First-principles data

Compound  Space group  Case  Method  Remark  Mean atomic volume [Å³ per atom]  experimental value
ZnSnMg₄O₆  P2/m  under 4 GPa  PBEsol  -  10.3  -
AlBAs2  P-3m1  -  PBE+D3(BJ)  -  17.4  -
Ge2SbGaTe5  P3m1  +2.4% uniaxial strain along [0001]  rev-vdW-DF2  -  28.7  -
La2NiAlO6  P4/mmm  -  MACE-MPA-0 (machine-learned potential)  -  11.4  -
AlGaN₂  P3m1  -  r²SCAN  -  10.9  -
AlIn₃As₄  P3m1  -  PBEsol  -  26.8  -
GeSiN2O  Cm  -  PBEsol  -  12.8  -
rhombohedral BaTiO3  R3m  -  PET-OMat-S+D3(BJ) (machine-learned potential)  -  13.1  volume = 12.84 Å³/atom (diffraction)
Sn₂GeSiO₈  P2  -  SevenNet-0 (machine-learned potential)  -  10.4  -
BiAu₃  Pmmn  -  PET-MAD-S 1.6 (machine-learned potential)  doubtful: it relaxed to a cell whose proportions differ from the given one's by over 8%  21.1  -
B2 nickel monoaluminide  -  -  PBE  -  12.2  volume = 11.96 Å³/atom (diffraction)
SnGe₅Si₂  P3m1  uniaxially strained by -1% along [0001]  PET-OMat-S (machine-learned potential)  -  24.2  -
BaCs  C2/m  -  PET-MAD-S 1.6 (machine-learned potential)  -  85.6  -
Al₂GaRu₂Pt  Cmmm  -  PBE  -  13.9  -
titanium trisulfide  P2₁/m  -  PBE+D3(BJ)  -  17.8  volume = 18.12 Å³/atom (293 K, diffraction)
CsAlSeTe  Fmmm  +1.5% uniaxial strain along [010]  PET-MAD-S 1.6 (machine-learned potential)  -  34.8  -
GaAl₃As₄  P4̄3m  under biaxial strain of -0.75% in the (111) plane  PBE+D3(BJ)  -  22.6  -
MoWTa₂C₄  Amm2  under biaxial strain of +3% in the (010) plane  r²SCAN  -  11.5  -
Zn₂SSe  P3m1  uniaxially strained by -1.5% along [0001]  PBEsol  -  20.6  -
Ni₃Pt₄CoSi₈  Pm  uniaxially strained by +1.6% along [001]  PET-OMat-S (machine-learned potential)  -  13.8  -
lithium ditungstate  P1̄  under biaxial strain of +2% in the (001) plane  optB88-vdW  -  12.6  unstrained Li2W2O7 (P-1): volume = 12.26 Å³/atom (diffraction)
PbGePBr  Pmn2₁  under biaxial strain of +1% in the (010) plane  rev-vdW-DF2  -  25.9  -
Mg₂SSe  P4̄m2  under biaxial strain of +3.6% in the (001) plane  PBE  -  25.3  -
NbTaBi₂O₈  Pm  uniaxially strained by -1.5% along [100]  PBEsol  -  13.8  -
Al3ScN4  P-43m  -  AM05  -  11.4  -
Ta₆CN₂  P3̄1m  P3̄1m-type order, 33% pairs of dissimilar atoms  PET-OMat-S (machine-learned potential)  -  13.6  -
w-boron nitride  P6₃mc  uniaxially strained by +1.5% along [0001]  PBE  -  6.1  unstrained BN (F-43m): volume = 5.91 Å³/atom (diffraction)
ZnCdS₂  P3m1  uniaxially strained by -3.6% along [0001]  PBEsol  -  21.6  -
3R-tungsten disulfide  -  -  optB88-vdW  -  18.4  volume = 17.74 Å³/atom (diffraction)
AlCoRuTa  P4mm  under 2 GPa  MACE-MPA-0 (machine-learned potential)  -  13.9  -
Al₄Mg₃  C2/m  -  EAM (force field)  doubtful: it relaxed to a cell whose proportions differ from the given one's by over 8%  19.1  -
PbZrBa₂O₆  P4/mmm  under biaxial strain of -1.5% in the (001) plane  PET-OMAD-S+D3(BJ) (machine-learned potential)  -  14.6  -